Simulation summary

Task: estimate the MACE-MPA-0 (machine-learned potential) result for HfTiO4 [No. 12].
Answer: formation energy -3.46 eV per atom
When HfTiO4 (orthorhombic alpha-PbO2 type, disordered, Pbcn) is measured, the formation enthalpy is -2034 kJ/mol (powder, 298 K, oxide-melt solution calorimetry with tabulated oxide enthalpies).

Task: estimate the optB88-vdW result for Sn6Ge2SSe5Te2 [No. 6].
Answer: formation energy -0.37 eV per atom

Task: estimate the PBEsol result for InAl2P3 [No. 156] (remark: doubtful: it includes the strain energy of another functional's geometry).
Answer: formation energy 0.10 eV per atom

Q: What does MACE-MPA-0 (machine-learned potential) give for SrSnP [No. 129]?
A: The formation energy is -0.76 eV per atom.